Computed values

Sn2ZrTiO6 (tin zirconium titanium oxide) in P4/mmm
functional: GGA-PBEsol
length of lattice vector a: 4.040 Å
c-axis lattice parameter: 7.992 Å
calculated density: 6.016 g/cm^3
nearest-neighbor distance averaged over all atoms: 2.129 Å

Hg2CdTe3 in C2, -1.2% biaxial strain in the (001) plane
functional: GGA-PBE
length of lattice vector a: 7.840 Å
b-axis lattice constant: 4.808 Å
c-axis lattice parameter: 10.59 Å
calculated density: 7.473 g/cm^3
nearest-neighbor distance averaged over all atoms: 2.753 Å
shortest Hg nearest-neighbour distance: 2.733 Å

RbYCdN2 (rubidium yttrium cadmium nitride) in P-4m2
functional: GGA-PBEsol
length of lattice vector a: 4.151 Å
c-axis lattice parameter: 6.593 Å
calculated density: 4.601 g/cm^3
nearest-neighbor distance averaged over all atoms: 2.461 Å

ScLuSi2O7 in C2, ε_[100] = -0.75%, uniaxial
functional: GGA-PBE
length of lattice vector a: 6.613 Å
b-axis lattice constant: 8.734 Å
c-axis lattice parameter: 4.752 Å
calculated density: 4.807 g/cm^3
nearest-neighbor distance averaged over all atoms: 1.734 Å
shortest Lu nearest-neighbour distance: 2.178 Å

GeBi3SbTe7 in P3m1, +1.2% biaxial strain in the (0001) plane
functional: r2SCAN+rVV10
length of lattice vector a: 4.391 Å
c-axis lattice parameter: 24.06 Å
calculated density: 7.087 g/cm^3
nearest-neighbor distance averaged over all atoms: 3.062 Å
shortest Te nearest-neighbour distance: 3.013 Å
maximum first-shell bond length around tellurium: 3.271 Å

CaCdCr4O8 in Pmmn
functional: PBE+U
length of lattice vector a: 5.985 Å
b-axis lattice constant: 11.11 Å
c-axis lattice parameter: 5.135 Å

Cd2Ga2O5 in P-3m1, at 6 GPa
functional: rev-vdW-DF2
length of lattice vector a: 3.086 Å
c-axis lattice parameter: 12.22 Å
calculated density: 7.321 g/cm^3
nearest-neighbor distance averaged over all atoms: 2.112 Å
shortest Ga nearest-neighbour distance: 1.911 Å
maximum first-shell bond length around gallium: 1.911 Å

ordered W0.5Mo0.5O3 in P4/mmm, P = 10 GPa
functional: r²SCAN
length of lattice vector a: 3.753 Å
c-axis lattice parameter: 7.506 Å
calculated density: 5.902 g/cm^3
nearest-neighbor distance averaged over all atoms: 1.874 Å
shortest W nearest-neighbour distance: 1.877 Å
maximum first-shell bond length around tungsten: 1.882 Å

Ti3WSi3Ge in Pm, ε_biax = +1.2% in the (001) plane
functional: r²SCAN
length of lattice vector a: 4.952 Å
b-axis lattice constant: 3.054 Å
c-axis lattice parameter: 8.070 Å
calculated density: 6.590 g/cm^3
nearest-neighbor distance averaged over all atoms: 2.615 Å
shortest Si nearest-neighbour distance: 2.583 Å

BAl5N5P in P3m1, +1.6% uniaxial strain along [0001]
functional: LDA
length of lattice vector a: 3.098 Å
c-axis lattice parameter: 15.42 Å
calculated density: 3.195 g/cm^3
nearest-neighbor distance averaged over all atoms: 1.843 Å
shortest B nearest-neighbour distance: 1.588 Å
maximum first-shell bond length around boron: 1.588 Å

EuPt2C2 (europium platinum carbide) in Fddd
functional: PBE+U
length of lattice vector a: 5.446 Å
b-axis lattice constant: 10.12 Å
c-axis lattice parameter: 10.98 Å

BaPbO3 in Imma
functional: r²SCAN
length of lattice vector a: 6.053 Å
b-axis lattice constant: 8.547 Å
c-axis lattice parameter: 6.128 Å
calculated density: 8.224 g/cm^3
nearest-neighbor distance averaged over all atoms: 2.278 Å
shortest O nearest-neighbour distance: 2.175 Å
measured: a = 6.007, b = 8.476, c = 6.063 Å (diffraction, on the paper's own axes); BaPbO3 (perovskite type): density 8.352 g/cm³ (X-ray cell volume)

Sr-Pd-Pb compound Sr4PdPb in Pmn21
functional: GGA-PBE
length of lattice vector a: 5.344 Å
b-axis lattice constant: 8.324 Å
c-axis lattice parameter: 10.06 Å
calculated density: 4.931 g/cm^3
nearest-neighbor distance averaged over all atoms: 3.250 Å
shortest Pb nearest-neighbour distance: 3.407 Å

TaSbO5 in I4mm, P = 3 GPa
functional: GGA-PBEsol
length of lattice vector a: 5.284 Å
c-axis lattice parameter: 9.091 Å
calculated density: 5.008 g/cm^3
nearest-neighbor distance averaged over all atoms: 1.889 Å
shortest Ta nearest-neighbour distance: 1.840 Å
maximum first-shell bond length around tantalum: 1.912 Å

Ag5CuSn2 in Pmm2
functional: GGA-PBEsol
length of lattice vector a: 4.712 Å
b-axis lattice constant: 5.822 Å
c-axis lattice parameter: 5.100 Å
calculated density: 9.974 g/cm^3
nearest-neighbor distance averaged over all atoms: 2.865 Å
shortest Sn nearest-neighbour distance: 2.868 Å

ordered SnS1.25Se0.75 in R3m
functional: LDA
length of lattice vector a: 7.357 Å
c-axis lattice parameter: 18.19 Å
calculated density: 5.095 g/cm^3
nearest-neighbor distance averaged over all atoms: 2.592 Å
shortest S nearest-neighbour distance: 2.559 Å
maximum first-shell bond length around sulfur: 2.579 Å

LaAlSi (lanthanum aluminum silicide) in I41md, ε_biax = +2.4% in the (001) plane
functional: LDA
length of lattice vector a: 4.346 Å
c-axis lattice parameter: 14.34 Å
calculated density: 4.756 g/cm^3
nearest-neighbor distance averaged over all atoms: 2.681 Å
shortest La nearest-neighbour distance: 3.210 Å
maximum first-shell bond length around lanthanum: 3.307 Å
measured: unstrained LaAlSi (I41md): a = 4.306, c = 14.664 Å (single crystal, 150 K, single-crystal X-ray diffraction)

Ge2As2Te5 in P-3m1, +2.4% biaxial strain in the (0001) plane
functional: rVV10
length of lattice vector a: 4.328 Å
c-axis lattice parameter: 16.49 Å
calculated density: 5.791 g/cm^3
nearest-neighbor distance averaged over all atoms: 2.991 Å
shortest As nearest-neighbour distance: 2.922 Å
maximum first-shell bond length around arsenic: 3.118 Å
measured: unstrained Ge2As2Te5 (trigonal, P-3m1): a = 4.084, c = 17.01 Å, density 6.3 g/cm³ (X-ray density)

ordered Ga0.5Al0.5N in R3m
functional: GGA-PBEsol
length of lattice vector a: 3.139 Å
c-axis lattice parameter: 15.37 Å
calculated density: 4.738 g/cm^3
nearest-neighbor distance averaged over all atoms: 1.905 Å
shortest N nearest-neighbour distance: 1.888 Å
maximum first-shell bond length around nitrogen: 1.957 Å

α-GaPO4 in P3121
functional: LDA
length of lattice vector a: 4.831 Å
c-axis lattice parameter: 10.96 Å
calculated density: 3.702 g/cm^3
nearest-neighbor distance averaged over all atoms: 1.580 Å
measured: a = 4.873, c = 11.032 Å (173 K, diffraction), density 3.567 g/cm³ (trigonal)

TiMn5Sn2 in Amm2, +3% biaxial strain in the (100) plane
functional: GGA-PBE
remark: doubtful
length of lattice vector a: 4.308 Å
b-axis lattice constant: 5.897 Å
c-axis lattice parameter: 9.600 Å
calculated density: 7.626 g/cm^3
nearest-neighbor distance averaged over all atoms: 2.568 Å
shortest Ti nearest-neighbour distance: 2.503 Å

tetragonal Ruddlesden-Popper Hf2Sr3O7, ε_[110] = -1.2%, uniaxial
functional: GGA-PBE
length of lattice vector a: 4.115 Å
c-axis lattice parameter: 21.08 Å
calculated density: 6.811 g/cm^3
nearest-neighbor distance averaged over all atoms: 2.195 Å
shortest Hf nearest-neighbour distance: 2.058 Å
maximum first-shell bond length around hafnium: 2.096 Å

Hf2Zr3Ti3Si8 (hafnium zirconium titanium silicide) in Pmm2, P = 3 GPa
functional: r²SCAN
length of lattice vector a: 3.727 Å
b-axis lattice constant: 7.496 Å
c-axis lattice parameter: 9.394 Å
calculated density: 6.320 g/cm^3
nearest-neighbor distance averaged over all atoms: 2.631 Å
shortest Hf nearest-neighbour distance: 2.656 Å

ordered Ge0.25Si0.75O2 in C2/m, ε_biax = +0.8% in the (001) plane
functional: GGA-PBEsol
length of lattice vector a: 8.584 Å
b-axis lattice constant: 5.537 Å
c-axis lattice parameter: 4.237 Å
calculated density: 4.699 g/cm^3
nearest-neighbor distance averaged over all atoms: 1.794 Å
shortest Ge nearest-neighbour distance: 1.875 Å

ZrTa2N3 in C2/m, at 5 GPa
functional: GGA-PBE
length of lattice vector a: 13.71 Å
b-axis lattice constant: 3.151 Å
c-axis lattice parameter: 6.283 Å
calculated density: 12.44 g/cm^3
nearest-neighbor distance averaged over all atoms: 2.193 Å
shortest Zr nearest-neighbour distance: 2.246 Å

Ta6CAsN4 in Pm, ε_[100] = +3%, uniaxial
functional: GGA-PBE
length of lattice vector a: 5.611 Å
b-axis lattice constant: 5.988 Å
c-axis lattice parameter: 5.458 Å
calculated density: 12.95 g/cm^3
nearest-neighbor distance averaged over all atoms: 2.134 Å
shortest Ta nearest-neighbour distance: 2.038 Å

VCoP2O8 in P21/m
functional: PBE+U
length of lattice vector a: 4.895 Å
b-axis lattice constant: 5.944 Å
c-axis lattice parameter: 9.901 Å
β angle of the conventional unit cell: 90.60 degrees

Cd2MnO4 (cadmium manganese oxide) in Fmmm, P = 7.5 GPa
functional: GGA-PBEsol
length of lattice vector a: 5.087 Å
b-axis lattice constant: 5.088 Å
c-axis lattice parameter: 11.68 Å
calculated density: 7.551 g/cm^3
nearest-neighbor distance averaged over all atoms: 1.937 Å
shortest O nearest-neighbour distance: 1.799 Å

ordered Sn0.5Si0.5O2 in Cmmm, ε_[100] = -0.5%, uniaxial
functional: GGA-PBE
length of lattice vector a: 6.296 Å
b-axis lattice constant: 6.504 Å
c-axis lattice parameter: 2.986 Å
calculated density: 5.725 g/cm^3
nearest-neighbor distance averaged over all atoms: 1.850 Å
shortest Si nearest-neighbour distance: 1.767 Å

O'3-sodium nickel oxide in C2/m, ε_biax = -1.2% in the (001) plane
functional: r²SCAN
length of lattice vector a: 5.261 Å
b-axis lattice constant: 2.794 Å
c-axis lattice parameter: 5.561 Å
calculated density: 4.924 g/cm^3
nearest-neighbor distance averaged over all atoms: 1.993 Å
shortest O nearest-neighbour distance: 1.892 Å
measured: NaNiO2 (C2/m): a = 5.321, b = 2.844, c = 5.582 Å (powder diffraction, on the paper's own axes); unstrained NaNiO2 (monoclinic low-temperature form, C2/m): density 4.72 g/cm³

TiNbGe2 (titanium niobium germanide) in Cmmm, P = 5 GPa
functional: r²SCAN
length of lattice vector a: 3.615 Å
b-axis lattice constant: 4.658 Å
c-axis lattice parameter: 7.530 Å
calculated density: 7.491 g/cm^3
nearest-neighbor distance averaged over all atoms: 2.590 Å
shortest Ti nearest-neighbour distance: 2.570 Å

zinc-blende InAs in F-43m, +1.2% biaxial strain in the (111) plane
functional: GGA-PBEsol
length of lattice vector a: 6.125 Å
calculated density: 5.487 g/cm^3
nearest-neighbor distance averaged over all atoms: 2.641 Å
shortest In nearest-neighbour distance: 2.641 Å
maximum first-shell bond length around indium: 2.656 Å
strain component in the direction normal to (111): -0.768 %
measured: unstrained InAs (F-43m): a = 6.06 Å (300 K); unstrained InAs (sphalerite, F-43m): density 5.66 g/cm³